First-principles data

Within LDA, the Ag3Sn4(001) surface [C2/m] (11.1 Å thin film) is found to have a near-Fermi-level density of states (DOS, window half-width ≈ 0.2 eV) of 0.371 states/eV per atom.
The (110) surface of TiAgZnIn [P4mm] (8.4 Å film) was studied in r2SCAN, where its electron work function equals 4.26 eV.
the NiGeO3(11-20) surface [R-3] (9.9 Å thin film) was studied in HSE06, where its valence band maximum below the vacuum level equals 8.03 eV.
TiTaAlN [P-6m2] was studied in MACE-MPA-0 (machine-learned potential), where its elastic constant C44 equals 127.0 GPa, its Poisson's ratio (Voigt–Reuss–Hill average) equals 0.268, its polycrystalline longitudinal sound velocity equals 6.521 km s⁻¹, its shear sound speed (polycrystalline) equals 3.673 km s⁻¹ and its ΘD (elastic) equals 511.0 K.
Within PET-OMat-S (machine-learned potential), a silicon-for-aluminum substitution (Si_Al) in YPt4Ga2Al [R-3m] (1 of 4 replaced) is found to have an energy of substitution of 0.82 eV.
Within PBEsol, the GeTe(100) surface [P4/m] (11.1 Å thin film) is found to have an E_vac − E_CBM of 4.20 eV. Measurements on GeTe (R3m) find an electron affinity of 4.2 eV (2e+20 carriers per cm³, from Al-Al2O3-GeTe junction, tunnelling).
The (11-20) surface of CdInSbS [R3m] (4.4 Å film) was studied in PBEsol, where its E_vac − E_CBM equals 3.44 eV.
Within N12, the (010) surface of CdGePAs [Cc] (8.2 Å film) (remark: doubtful: it includes the strain energy of another functional's geometry) is found to have a γ_surf of 0.53 J/m².
Within HSE06, In2Ga5As2Sb5 [Imm2] is found to have a calculated max. energy gap near EF of 0.297 eV and a calculated energy separation between the highest filled and lowest empty states of 0.297 eV.
In8Te3Se3S2 [Pm] was studied in HSE06+D3(BJ), where its calculated max. energy gap near EF equals 1.139 eV and its calculated energy separation between the highest filled and lowest empty states equals 1.139 eV.
A 2D slab of HfSeHBr [R3m] (1 monolayer) was studied in r2SCAN+SOC, where its me* equals 1.76 m0.
Within PBEsol, Bi substituting for Pb in K2Pb2O3 [I213] (1 in 8) is found to have an energy of substitution of 0.92 eV.
A15 Nb3Si [Pm-3n] was studied in r2SCAN+D3(BJ)-ATM, where its near-Fermi-level density of states (DOS, window half-width ≈ 0.4 eV) equals 1.020 states/eV per atom.
Cd2Zn3S2Se3 [Cm] was studied in HSE06, where its calculated bandgap energy equals 1.82 eV.
A neutral Si vacancy (site 5 of 5) in Ti3Si5C8 [Pm] (32-atom cell, from the pure elements) was studied in PBEsol (remark: doubtful: the cell, or its vacuum, may be too small for this result), where its formation energy equals 6.51 eV.
Within r2SCAN+D3(BJ), Hf2TiO6 [P42/mnm] is found to have a harmonic mean of the directional hole effective masses of 2.126 m0.
Within r2SCAN, GaAlS3 [Cmc21] (remark: doubtful: it includes the strain energy of another functional's geometry) is found to have an enthalpy of formation of -1.04 eV per atom.
SbSe11Cl6 [P1] (middle pair) was studied in rVV10, where its calculated energy separation between the highest filled and lowest empty states equals 0.000 eV.
Within r2SCAN, the HfNbTi3C5(110) surface [I4mm] (6.6 Å thin film) is found to have a near-Fermi-level density of states (DOS, window half-width ≈ 0.2 eV) of 0.169 states/eV per atom.
Within r2SCAN, an antimony-for-palladium substitution (Sb_Pd) (site 2 of 2) in D022 Pd3In (16.7% Sb doping) is found to have a unit cell dimension a of 3.904 Å, a lattice parameter c of 8.981 Å, a mean distance between the dopant and its 12 nearest neighbours of 2.921 Å and a change in cell volume per atom of 7.018 %.
BaCu4P2 [R-3m] was studied in PBEsol, where its enthalpy of formation equals -0.42 eV per atom.
The (001) surface of GaTaO4 [C2/m] (12.8 Å film) was studied in HSE06, where its calculated bandgap energy equals 5.22 eV. As measured, bulk GaTaO4 (P2/c) has a band gap of 4.61 eV (powder, diffuse reflectance).
Within LDA, HfZrCl4Br4 [P2] (remark: doubtful) is found to have a me* of 3.06 m0.
Ba2SrGaO [P4/mmm] was studied in PBEsol, where its calculated bandgap energy equals 0.00 eV.
A 2D slab of Hf2TiS6 was studied in PBEsol, where its valence band maximum below the vacuum level equals 6.10 eV.
Br substituting for O in antiperovskite Ba3SnO [Pm-3m] (1 in 8) was studied in MACE-MPA-0 (machine-learned potential), where its energy of substitution equals 3.83 eV.
Within BEEF-vdW, a platinum-for-palladium substitution (Pt_Pd) (5-fold site) in La2Pd3ZnSn4 [C222] (1 of 9 replaced) is found to have a near-Fermi-level density of states (DOS, window half-width ≈ 0.4 eV) of 0.479 states/eV per atom.
Within r2SCAN, a platinum-for-palladium substitution (Pt_Pd) in delafossite PdCoO2 [R-3m] (25% Pt doping) is found to have a near-Fermi-level density of states (DOS, window half-width ≈ 0.4 eV) of 0.176 states/eV per atom.
the MgCuP(11-20) surface [P63mc] (9.9 Å thin film) was studied in HSE06 (remark: doubtful: the cells may differ in a second way, such as a distortion that only some of them made, so their differences needn't come from the stated change), where its calculated bandgap energy equals 1.31 eV.
the BaCa2Sn(001) surface [Cmcm] (13.5 Å thin film) was studied in r2SCAN+SOC, where its electron work function equals 2.40 eV.
A neutral vacant titanium site (Va_Ti) in TiMnO4 [P2/c] (24-atom host supercell, chemical potentials taken from the elemental phases) was studied in LDA (remark: not the ground state; doubtful: it includes the strain energy of another functional's geometry), where its formation energy equals 11.84 eV.
Within PBEsol+DMFT, CrFe2Pt9 [P4/mmm] (remark: not the ground state) is found to have a highest long-lived on-site d-electron moment in the paramagnetic (PM) phase of 3.636 μ_B and a largest instantaneous d-electron local moment of 3.857 μ_B.